With r2SCAN meta-GGA, we obtain for Hf5AgSn3 (#193) a lattice constant a of 8.632 Å and a lattice constant c of 5.859 Å.
Calculations on Pt3Ag4 (#146) with r2SCAN meta-GGA yield a lattice constant a of 7.521 Å and a lattice constant c of 6.972 Å.
Calculations on O substituting for S in 2H-TaS2 (P63/mmc) (1 in 16) with r²SCAN+D3(BJ) yield a lattice constant a of 3.299 Å, a lattice constant c of 12.10 Å, a mean distance from the doped site to its 3 nearest neighbours of 2.068 Å and a change in volume per atom of -1.244 %.
With r2SCAN meta-GGA, we obtain for Se on the Te site (Se_Te) in Zr6RuTe2 (#157) (1 in 6) a lattice constant a of 7.836 Å, a lattice constant c of 3.620 Å, a mean distance from the doped site to its 9 nearest neighbours of 2.934 Å and a change in volume per atom of -1.356 %.
Calculations on Sc6Te3SeS2 (#12) with r2SCAN meta-GGA yield a lattice constant a of 6.787 Å, a lattice constant b of 11.77 Å and a lattice constant c of 6.930 Å.
Calculations on Hf2Nb2Ti3C7 (#166) with r2SCAN meta-GGA yield a lattice constant a of 3.163 Å and a lattice constant c of 54.02 Å.
Calculations on Ag substituting for Ru in Ba3ZrRu2O9 (P63/mmc) (1 in 4) with r2SCAN meta-GGA yield a lattice constant a of 5.827 Å, a lattice constant c of 14.63 Å, a mean distance from the doped site to its 6 nearest neighbours of 2.226 Å and a change in volume per atom of 3.558 %.
Calculations on N on the H site (N_H) in LiNiH3 (#221) (1 in 24) with DFT (PBEsol) yield a lattice constant a of 3.240 Å, a mean distance from the doped site to its 2 nearest neighbours of 1.732 Å and a change in volume per atom of 2.854 %.
Calculations on S on the O site (S_O) (site 2 of 3) in Bi3GaO6 (#14) (1 in 24) with DFT (PBEsol) yield a lattice constant a of 5.531 Å, a lattice constant b of 6.357 Å, a lattice constant c of 9.821 Å, a mean distance from the doped site to its nearest neighbour of 2.397 Å and a change in volume per atom of 4.329 %.
Calculations on MnSbTe (P21/c) with DFT (PBEsol) yield a lattice constant a of 6.589 Å, a lattice constant b of 6.455 Å, a lattice constant c of 6.576 Å, a density of 8.062 g/cm³, a mean distance to the nearest neighbour of 2.557 Å and a β of the conventional cell of 116.3 °.
Calculations on LaYO2Te (#107) with r2SCAN meta-GGA yield a lattice constant a of 4.024 Å, a lattice constant c of 12.85 Å, a density of 6.185 g/cm³, a mean distance to the nearest neighbour of 2.531 Å and a shortest distance between two atoms of 2.259 Å.
With r2SCAN meta-GGA, we obtain for Pd substituting for Cu (site 2 of 2) in SrCu (P63/mmc) (1 in 16) a lattice constant a of 4.289 Å, a lattice constant c of 15.78 Å, a mean distance from the doped site to its 3 nearest neighbours of 2.542 Å and a change in volume per atom of 0.689 %.
Calculations on W substituting for Ti in Ti4N5 (I4/m) (1 in 16) with r2SCAN meta-GGA yield a lattice constant a of 6.657 Å, a lattice constant c of 4.141 Å, a mean distance from the doped site to its 6 nearest neighbours of 2.082 Å and a change in volume per atom of 0.181 %.
Calculations on Se on the P site (Se_P) in Mo3P (trimolybdenum phosphide) (#121) (25% Se) with r2SCAN meta-GGA yield a lattice constant a of 9.849 Å, a lattice constant c of 4.847 Å, a mean distance from the doped site to its 8 nearest neighbours of 2.534 Å and a change in volume per atom of 1.644 %.
With r2SCAN meta-GGA, we obtain for Pd3Zn2O8 (#12) a lattice constant a of 9.689 Å, a lattice constant b of 5.918 Å and a lattice constant c of 5.196 Å.
Calculations on Si substituting for Ga in Mg2PtGaO6 (R3) (1 in 4) with r2SCAN meta-GGA yield a lattice constant a of 5.077 Å, a lattice constant c of 13.45 Å, a mean distance from the doped site to its 6 nearest neighbours of 1.844 Å and a change in volume per atom of -1.852 %.
With r2SCAN meta-GGA, we obtain for Ti4Ga2CN (#164) a lattice constant a of 3.040 Å and a lattice constant c of 13.24 Å.
With DFT (PBEsol), we obtain for a (110) film of TmTl (about 11 Å thick) a lattice constant a of 3.765 Å, a lattice constant b of 5.324 Å, a mean distance to the nearest neighbour of 3.244 Å and a height between the outermost atoms of 8.066 Å.
With r2SCAN meta-GGA, we obtain for HfMoSi4 (#123) a lattice constant a of 3.221 Å, a lattice constant c of 8.436 Å, a density of 7.340 g/cm³, a mean distance to the nearest neighbour of 2.628 Å and a shortest distance between two atoms of 2.584 Å.
Calculations on Hg on the Al site (Hg_Al) (3-fold site) in Sr5Al5Sn (#187) (1 in 20) with r2SCAN meta-GGA yield a lattice constant a of 5.840 Å, a lattice constant c of 10.78 Å, a mean distance from the doped site to its 3 nearest neighbours of 2.788 Å and a change in volume per atom of 0.186 %.
Calculations on Pb substituting for Bi (9-fold site) in Ba10Bi4O3 (I4/mmm) (1 in 8) with r2SCAN meta-GGA yield a lattice constant a of 5.398 Å, a lattice constant c of 40.62 Å, a mean distance from the doped site to its 9 nearest neighbours of 3.713 Å and a change in volume per atom of 0.938 %.
Calculations on Mo on the Sn site (Mo_Sn) in ilmenite-type calcium stannate (1 in 6) with r2SCAN meta-GGA yield a lattice constant a of 5.502 Å, a lattice constant c of 15.23 Å, a mean distance from the doped site to its 6 nearest neighbours of 2.053 Å and a change in volume per atom of -0.486 %.
Calculations on Hf substituting for Ta (site 3 of 3) in Ta3TiVC5 (R3m) (1 in 12) with r2SCAN meta-GGA yield a lattice constant a of 3.115 Å, a lattice constant c of 37.78 Å, a mean distance from the doped site to its 6 nearest neighbours of 2.252 Å and a change in volume per atom of 0.621 %.
With r2SCAN meta-GGA, we obtain for LaZnGa3 (#119) a lattice constant a of 4.347 Å, a lattice constant c of 10.46 Å, a density of 6.948 g/cm³, a mean distance to the nearest neighbour of 2.681 Å and a mean distance from Zn to its 4 nearest neighbours of 2.574 Å.
With HSE06 hybrid DFT, we obtain for As substituting for Sc (site 1 of 2) in Y3ScO6 (R-3) (1 in 4) a lattice constant a of 9.439 Å, a lattice constant c of 10.95 Å, a mean distance from the doped site to its 6 nearest neighbours of 2.135 Å and a change in volume per atom of 0.361 %.
Calculations on FePd2Ni5 (I4/mmm) with DFT (PBEsol) yield a lattice constant a of 3.644 Å, a lattice constant c of 14.00 Å, a density of 10.04 g/cm³, a mean distance to the nearest neighbour of 2.473 Å and a shortest distance between two atoms of 2.438 Å.
Calculations on 16H polytype of CdI2 (P63mc) with HSE06+D3 yield a lattice constant a of 4.275 Å, a lattice constant c of 56.44 Å, a density of 5.445 g/cm³, a mean distance to the nearest neighbour of 3.001 Å and a mean spacing of the layers of 7.055 Å. As measured, it has a = 4.24, c = 54.68 Å (diffraction). As measured, CdI2 (α, hexagonal) has a density of 5.67 g/cm³ (303 K).
Calculations on Ba2Pd6SiP (#166) with r2SCAN meta-GGA yield a lattice constant a of 6.565 Å and a lattice constant c of 16.54 Å.
Calculations on Zr on the Nb site (Zr_Nb) (3-fold site) in Ba5Nb4O15 (#164) (1 in 4) with r2SCAN meta-GGA yield a lattice constant a of 5.829 Å, a lattice constant c of 11.95 Å, a mean distance from the doped site to its 3 nearest neighbours of 1.993 Å and a change in volume per atom of 1.824 %.
Calculations on a slab model of the (100) surface of Ta4Rh5 (about 8 Å thick ({110} on the underlying cubic axes)) with DFT (PBEsol) yield a lattice constant a of 3.903 Å, a lattice constant b of 8.390 Å, a mean distance to the nearest neighbour of 2.566 Å and a height between the outermost atoms of 7.188 Å.
Calculations on Fe on the Al site (Fe_Al) (site 2 of 2) in Sc9Al3N2 (#164) (1 in 6) with r2SCAN meta-GGA yield a lattice constant a of 6.247 Å, a lattice constant c of 7.661 Å, a mean distance from the doped site to its 12 nearest neighbours of 3.102 Å and a change in volume per atom of -0.190 %.
Calculations on As substituting for Se in SrLaAgSSe2 (Cmcm) (1 in 12) with r2SCAN meta-GGA yield a lattice constant a of 4.272 Å, a lattice constant b of 13.67 Å, a lattice constant c of 10.88 Å, a mean distance from the doped site to its nearest neighbour of 2.580 Å and a change in volume per atom of -0.239 %.